PBEsol predicts that KLaZr2O6 (space group P4/mmm) (at 10 GPa) has an a-axis length of 4.013 Å, a c lattice constant of 8.189 Å, a calculated density of 5.746 g/cm³, a mean nearest-neighbour (NN) spacing of 2.177 Å, a shortest Zr–X distance (X in the first shell) of 2.021 Å and a distance from zirconium to the furthest atom in its first coordination sphere of 2.073 Å. r2SCAN predicts that orthorhombic GePN3 (space group Amm2) has a wavenumber of the lowest-lying optical phonon at the Brillouin zone centre (negative if imaginary) of -51.11 cm-1, a mean electronic dielectric constant ε∞ of 4.463 and an orientationally averaged refractive index in the long-wavelength limit of 2.113. PBEsol gives trigonal NbWS2Te2 (space group P3m1) (ε_[1-100] = +1.6%, uniaxial) a DOS within ~0.2 eV of EF of 0.635 states/eV per atom. MACE-MPA-0 (machine-learned potential) predicts that orthorhombic TiO2 (space group Pnma) ((001) biaxial strain, ε∥ = -4.5%, ε⊥ = 0) (remark: doubtful) has a total energy per atom referenced to zero strain of 19.79 meV atom⁻¹ and a direction-averaged in-plane stress σip (positive for tension) of -3.721 GPa. PBE predicts that trigonal Ni2CuSn (space group P3m1) (-4.5% (0001) biaxial strain) has a DOS within ~0.4 eV of EF of 0.571 states/eV per atom, a total energy per atom referenced to zero strain of 52.68 meV atom⁻¹ and a direction-averaged in-plane stress σip (positive for tension) of -13.56 GPa. SevenNet-l3i5 (machine-learned potential) gives hexagonal Ba2CuSe3 (space group P-6) a modulus of rigidity (Hill average) of 2.25 GPa, a Hill Young's modulus EH of 6.57 GPa, an elastic constant C11 of 32.51 GPa, an elastic constant C12 of 31.42 GPa, an elastic constant C13 of 16.00 GPa and an elastic constant C33 of 46.68 GPa. PBE0@PBE predicts that rhombohedral InBN2 (space group R3m) has a calculated bandgap energy of 2.45 eV. PBE predicts that rhombohedral CdHgS2 (space group R3m) (remark: doubtful: it includes the strain energy of another functional's geometry) has an enthalpy of formation of -0.36 eV atom⁻¹. PBE gives Ba2CaMoO6 (space group Fm-3m) a calculated bandgap energy of 2.11 eV. PET-OMAD-S (machine-learned potential) predicts that orthorhombic Ga4P3Sb (space group Amm2) (ε_[100] = +1%, uniaxial) has a volume per atom of 22.1 Å^3/atom. PBE+D3(BJ) gives monoclinic Hf2SnPtS8 (space group P2/m) an orientationally averaged effective hole mass (harmonic average) of 0.638 m_e, a modulus of rigidity (Hill average) of 28.55 GPa, a Hill Young's modulus EH of 69.66 GPa and a νH of 0.220. r2SCAN predicts that orthorhombic Ti2NbCo8Cu (space group Pmm2) (+2% (001) biaxial strain) has a volume per atom of 12.0 Å^3/atom. GFN1-xTB (tight binding) predicts that tetragonal PbGeSi14 (space group P-42m) (remark: without LO-TO splitting) has a top zone-centre optical mode of 441 cm-1. Experimentally, TaN (P6/mmm) has a volume of 11.31 Å³/atom (diffraction). PBEsol gives rock salt TaN a volume per atom of 10.5 Å^3/atom. In experiments on Pt3Ga (P4/mbm), the volume is 14.76 Å³/atom (diffraction). PET-OMAD-S (machine-learned potential) predicts that L12 Pt3Ga (space group Pm-3m) has a volume per atom of 14.7 Å^3/atom. PBE gives monoclinic CoNi3Al4 (space group Pm) a volume per atom of 12.3 Å^3/atom. SevenNet-l3i5 (machine-learned potential) gives orthorhombic Pb2ZrHfO6 (space group Amm2) a volume per atom of 14.9 Å^3/atom. PBEsol predicts that a sheet of TiSSe (on the lattice of MoSSe) has a DOS within ~0.2 eV of EF of 0.377 states/eV per atom. vdW-DF-cx gives trigonal HfSSe (space group P3m1) a volume per atom of 23.0 Å^3/atom. PBEsol predicts that monoclinic GaAl3N4 (space group Pm) (+2.25% (001) biaxial strain) has a static dielectric constant κ of 9.4. SevenNet-0 (machine-learned potential) gives orthorhombic PtPdSi2 (space group Pmn21) (ε_[100] = +2.4%, uniaxial) a total energy per atom referenced to zero strain of 0.991 meV atom⁻¹ and a uniaxial stress (+ tensile, − compressive) of 0.878 GPa. PBE+D3(BJ) gives montroydite (HgO) (space group Pnma) (shear strain of +2.25% between the [001] and [100] directions) an orientationally averaged effective hole mass (harmonic average) of 1.280 m_e, a total energy per atom referenced to zero strain of 0.214 meV atom⁻¹ and a σ_shear of 0.183 GPa. Measurements on unstrained WSe2 (2H, P63/mmc) find a = 3.286 Å. Measurements on unstrained WSe2 (hexagonal, P63/mmc) find a density of 9.2 g/cm³ (298 K). PBE+D3(BJ) predicts that 2H-WSe2 (-1.2% (0001) biaxial strain) has an a-axis length of 3.241 Å, a c lattice constant of 12.85 Å, a calculated density of 9.708 g/cm³, a mean nearest-neighbour (NN) spacing of 2.529 Å, a shortest W–X distance (X in the first shell) of 2.529 Å and a distance from tungsten to the furthest atom in its first coordination sphere of 2.529 Å. PBEsol gives trigonal WSiC2 (space group P3m1) a DOS within ~0.2 eV of EF of 0.394 states/eV per atom. revTPSS gives orthorhombic CdMnTe2 (space group Pmmm) (shear strain of +3.6% between the [010] and [100] directions) a magnetization M of 0.00 μ_B/atom. PBEsol predicts that tetragonal LuYAl2O6 (space group P4/mmm) (lattice fixed to that of LaYAl2O6) has a mean nearest-neighbour (NN) spacing of 2.019 Å and a mean distance between the lutetium site and the 12 closest atoms of 2.635 Å. r2SCAN gives trigonal Ti3Nb3Al2C4 (space group P-3m1) (+1% (0001) biaxial strain) a calculated bandgap energy of 0.00 eV. SCAN gives rhombohedral LaTi2BiO6 (space group R32) (remark: doubtful: it includes the strain energy of another functional's geometry) an enthalpy of formation of -2.90 eV atom⁻¹. PBE+D3(BJ) gives trigonal Ti2Sn2S7Se (space group P3m1) an a-axis length of 3.541 Å, a c lattice constant of 23.17 Å, a calculated density of 4.202 g/cm³, a mean nearest-neighbour (NN) spacing of 2.506 Å, a shortest Ti–X distance (X in the first shell) of 2.419 Å and a distance from titanium to the furthest atom in its first coordination sphere of 2.592 Å. CHGNet 0.3.0 (machine-learned potential) gives orthorhombic AuSbSSe (space group Amm2) (at 0.5 gigapascals) a volume per atom of 22.3 Å^3/atom. AM05 gives HfTi2NbN4 (space group P2/m) (at 16 GPa) a DOS within ~0.2 eV of EF of 0.381 states/eV per atom. PBEsol gives antiperovskite Fe3AlC (ε_[001] = +1.5%, uniaxial) a calculated density of 6.638 g/cm³, a mean nearest-neighbour (NN) spacing of 2.011 Å, a shortest C–X distance (X in the first shell) of 1.851 Å, a distance from carbon to the furthest atom in its first coordination sphere of 1.884 Å and a ⟨ε⊥⟩ of -0.269 %.